Formula & Symmetry & Theory & Mean atomic volume [A^3/atom] & measured \\
\hline
Yb2Ti2O7 & Fd-3m & r²SCAN & 11 & volume = 11.68 Å³/atom (diffraction) \\
B2 MgAu & Pm-3m, no. 221 & r²SCAN & 18 & volume = 17.31 Å³/atom (diffraction) \\